DFT results

With GGA-PBEsol, we obtain for B2 CuPd in Pm-3m (+2% biaxial strain in the (001) plane) a mean atomic volume of 13.1 Å³/atom. Experimentally, unstrained CuPd (Pm-3m) has a volume of 13.34 Å³/atom (diffraction).
Calculations on Hf2TiC3 in P-3m1 (-0.75% biaxial strain in the (0001) plane) with GGA-PBE yield a mean atomic volume of 11.7 Å³/atom.
Calculations on Sr2TiCrO6 in P4/mmm with SevenNet-0 (machine-learned potential) yield a bulk modulus B of 150 GPa.
Calculations on Ga3AlN4 in Amm2 (+2% uniaxial strain along [010]) with GGA-PBEsol yield a mean atomic volume of 11.2 Å³/atom.
Calculations on rhombohedral antimony (-1% biaxial strain in the (0001) plane) with SCAN yield a strain energy of 2.124 meV/atom and a mean in-plane normal stress in the tension-positive convention of -1.057 GPa.
With LDA, we obtain for CeRu4P12 in Im-3 (at 2 GPa) a mean atomic volume of 14.7 Å³/atom.
With HSE06@PBE, we obtain for WMoSe2Te2 in P-6m2 (+1% biaxial strain in the (0001) plane) (remark: doubtful: the step to a band edge, which was taken from another method's bands, may not hold here) a theoretical direct band gap of 1.187 eV.
With GGA-PBEsol, we obtain for Cd5BeS3Se3 in P3m1 a Θ_D (elastic) of 213.7 K.
Calculations on Pb2TaSnO6 in P4/mmm with GGA-PBE yield a ρ_calc of 9.451 g/cc, an average nearest-neighbor distance ⟨d_NN⟩ of 2.201 Å, an a-axis length of 4.131 Å, a c of 8.342 Å and an average distance from the Ta site to its 6 nearest neighbors of 2.035 Å.
Calculations on Zn2SSe in R3m (+1.6% uniaxial strain along [0001]) with GGA-PBEsol yield an a-axis length of 3.872 Å, a c of 19.37 Å, a ρ_calc of 4.789 g/cc, an average nearest-neighbor distance ⟨d_NN⟩ of 2.359 Å, a shortest S–neighbor distance in the first coordination shell of 2.332 Å and a d_max from S to its first coordination shell of 2.357 Å.
With GFN1-xTB (tight binding), we obtain for Sn4PbGe3 in P3m1 a mean atomic volume of 30.5 Å³/atom.
Calculations on TmMnB3C in Pbam with GGA-PBE yield an a-axis length of 5.614 Å, a unit-cell parameter b of 11.11 Å and a c of 3.480 Å.
With HSE06@PBE, we obtain for SnGeO4 in P21/c a theoretical bandgap of 2.52 eV.
With PET-OMAD-S (machine-learned potential), we obtain for In4Ga2Sb3As3 in Cm a mean atomic volume of 29.3 Å³/atom.
Calculations on NaPb3 in Pm-3m with PET-MAD-S 1.6 (machine-learned potential) yield a Voigt–Reuss–Hill shear modulus of 11.76 GPa, a VRH Young's modulus of 31.59 GPa, a single-crystal elastic constant C11 of 44.09 GPa, a single-crystal elastic constant C12 of 28.11 GPa, a single-crystal elastic constant C44 of 15.25 GPa and a ν (Hill average) of 0.343.
Calculations on La2BiAlO6 in P4/mmm with GGA-PBE yield a mean atomic volume of 14.4 Å³/atom.
With PET-OMat-S (machine-learned potential), we obtain for YSc2AlN4 in I-4m2 (-0.75% biaxial strain in the (001) plane) a mean atomic volume of 11.7 Å³/atom.
Calculations on potassium tetrafluoromanganate(II) (K2MnF4) in I4/mmm with LDA yield a largest atomic spin magnetic moment of 4.843 μB. Experimentally, it has an ordered moment of 4.54 μB (K2NiF4 type, single crystal, for Mn, 4.2 K, neutron scattering).
With GGA-PBEsol, we obtain for TiMo3Al2C2 in P3m1 (+1% uniaxial strain along [0001]) (remark: doubtful: the k-mesh, or the interpolation on it, may be too coarse) a DOS near E_F (about ±0.2 eV) of 0.386 states/eV per atom.
With r²SCAN, we obtain for wurtzite LiF in P63mc a ρ_calc of 2.199 g/cc, an average nearest-neighbor distance ⟨d_NN⟩ of 1.853 Å, an a-axis length of 3.068 Å, a c of 4.806 Å and a d_min(Li–any atom) of 1.853 Å. Measurements on LiF (cubic, Fm-3m) find a density of 2.635 g/cm³ (293 K).
Calculations on CdSc2O4 in I-4 with SevenNet-l3i5 (machine-learned potential) yield a Voigt–Reuss–Hill shear modulus of 17.99 GPa, a VRH Young's modulus of 49.57 GPa, a single-crystal elastic constant C11 of 75.35 GPa, a single-crystal elastic constant C12 of 61.80 GPa, a single-crystal elastic constant C13 of 61.02 GPa and a single-crystal elastic constant C33 of 93.28 GPa.
With HSEsol, we obtain for a 2D form of InScS3 an EA of 5.66 eV.
Calculations on hexagonal zinc telluride in P63mc (+1% biaxial strain in the (0001) plane, other dimensions held) with GGA-PBE (remark: doubtful) yield an ε(0) of 11.9. Experiment gives unstrained ZnTe (cubic, F-43m) a static permittivity of 10.4 (300 K).
With GFN1-xTB (tight binding), we obtain for silicon carbide (SiC) in P3m1 (-3% biaxial strain in the (10-10) plane) a theoretical bandgap of 2.07 eV. Measurements on unstrained SiC (2H) find a band gap of 3.33 eV (low temperature).